Measurements on ZnS (R3m) find a = 3.82, c = 65.52 Å (21R, hexagonal axes). Measurements on ZnS (phase not stated) find a density of 4.09 g/cm³ (Irtran 2). At the PBE level, 18R-ZnS (R3m) (started as R3m (form 1)) shows a lattice constant a of 3.849 Å, a lattice constant c of 56.64 Å, a density of 4.008 g/cm³, a mean distance to the nearest neighbour of 2.357 Å and a shortest distance from Zn to another atom of 2.357 Å.
According to MACE-MPA-0 (machine-learned potential), BaO6SrTi2 (Cm, monoclinic) (biaxial ε∥ = +0.8%, (010) plane) has an energy relative to the unstrained cell of 1.258 meV/atom and a mean in-plane stress, positive in tension of 1.915 GPa.
According to PET-OMat-S+D3(BJ) (machine-learned potential), AlIrRuTi (P4mm, tetragonal) (P = 3 GPa) has a lowest optical phonon at the zone centre (negative if imaginary) of 150.4 cm⁻¹.
According to EAM (force field), Al3W (I4/mmm, tetragonal) has a volume of 16.8 Å³ per atom.
At the PET-OMAD-S (machine-learned potential) level, Hg2Se3TeZn2 (Pm, monoclinic) (uniaxial strain ε = -1.2% along [100]) shows an energy relative to the unstrained cell of 0.968 meV/atom and a uniaxial stress, positive in tension of -0.941 GPa.
At the MACE-MPA-0 (machine-learned potential) level, Li2BiNbO6 (R3) (remark: without LO-TO splitting) shows a highest zone-center phonon of 675 cm⁻¹.
At the PET-OMat-S+D3(BJ) (machine-learned potential) level, BaO3Ti (Amm2, orthorhombic) (+1.5% (010) biaxial strain, out-of-plane dimension fixed) shows an energy relative to the unstrained cell of 5.560 meV/atom and a mean in-plane stress, positive in tension of 4.298 GPa.
According to PBEsol, K2CaC2O6 (R-3m) has a formation energy of -2.09 eV per atom.
In experiments on unstrained La2O7Zr2 (Fd-3m), the volume is 14.26 Å³/atom (diffraction). At the PBEsol level, pyrochlore La2O7Zr2 (uniaxial strain ε = -0.8% along [001]) shows a volume of 14.0 Å³ per atom.
At the PBE+D3(BJ) level, Al2Cu (P4/mmm, tetragonal) shows a density of states within about 0.2 eV of the Fermi level of 0.301 states/eV per atom and a mean Fermi velocity of 10.64 10⁵ m/s.
In the lab, MgN2Si (Pna21) shows a Poisson's ratio of 0.246 (powder), a longitudinal speed of sound of 10.33 km/s (polycrystal) and a transverse speed of sound of 5.99 km/s (polycrystal). According to LDA, chalcopyrite MgN2Si has an elastic constant C13 of 156.7 GPa, an elastic constant C33 of 186.0 GPa, an elastic constant C44 of 171.9 GPa, a Poisson's ratio (Hill average) of 0.272, a longitudinal speed of sound in a polycrystal of 9.793 km/s and a transverse speed of sound in a polycrystal of 5.478 km/s.
At the PBEsol level, O5SbTa (I4mm, tetragonal) shows a volume of 18.8 Å³ per atom.